Simulation summary

Formula, Symmetry, System, Theory, Remark, Result, experiment
Cs₂K₂OBr₂, #139, -, vdW-DF-C09, -, formation energy from the elements -1.97 eV atom⁻¹, -
AgSnF₆, #2, ε_biax = +1.5% in the (001) plane, DFT-r2SCAN, doubtful: two programs disagree under PBEsol, a 5.240 Å; unit-cell parameter b 5.244 Å, "AgSnF6 (P-1): a = 5.204, b = 5.253, c = 5.632 Å (powder, on the paper's own axes)"
V₄MnOs₅, #38, -, RPA@r²SCAN, -, enthalpy of mixing ΔH_mix from the I4/mmm end members V₂Mn₃ and V₂Os₃ -31.62 meV per atom, -
HfSn₂GeO₈, #35, -, r²SCAN+D3(BJ), -, volume 11.4 A^3/atom, -
Ta2Se, P4/nmm, +3% biaxial strain in the (001) plane, HISS, -, "near-Fermi-level density of states (DOS, window half-width ≈ 0.2 eV) 0.448 states/eV per atom", -
Pb3Si5, I-42m, -, vdW-DF3-opt2, -, "near-Fermi-level density of states (DOS, window half-width ≈ 0.2 eV) 0.054 states/eV per atom", -
Zr₅VAu₂, #115, -, DFT-PBEsol, not the ground state, K0 136 GPa, -
InGa3Te2Se2, R3m, +1% biaxial strain in the (0001) plane, rVV10, -, strain-induced change in total energy 1.355 meV per atom; average in-plane stress (tensile positive) 0.717 GPa, -
VAu, #51, -, optPBE-vdW, -, volume 15.6 A^3/atom, -
MgCd₂Zn₄O₇, #8, ε_biax = +0.5% in the (001) plane, DFT-PBEsol, -, strain-induced change in total energy 0.376 meV per atom; average in-plane stress (tensile positive) 1.126 GPa, -
TiVGe, #25, -, TASK, -, "near-Fermi-level density of states (DOS, window half-width ≈ 0.2 eV) 0.620 states/eV per atom", -
RbNaTe, #129, -, SevenNet-0 (machine-learned potential), doubtful: it relaxed to a cell whose proportions differ from the given one's by over 8%, C44 7.81 GPa; isotropic Poisson ratio (VRH) 0.297; polycrystalline P-wave velocity 2.572 km/s; transverse elastic wave velocity in the polycrystal 1.381 km/s; θD^el 136.2 K, -
WAgNi₄, #216, -, DFT-r2SCAN, -, formation energy from the elements 0.18 eV atom⁻¹, -
Nb3CuAu2Zn6, Cmmm, -, r²SCAN+SOC, -, volume 15.2 A^3/atom, -
Ca2FeWO6, Fm-3m, -, AM05, "doubtful: the run may have ended in a false, metastable or unconverged electronic or spin state", "near-Fermi-level density of states (DOS, window half-width ≈ 0.2 eV) 0.487 states/eV per atom; electron spin polarization in an energy window around EF -30.73 %; highest spin magnetic moment among all atomic sites 2.044 Bohr magnetons", -
BaSrSnGe, #38, -, MS-B86bl, -, volume 35.0 A^3/atom, -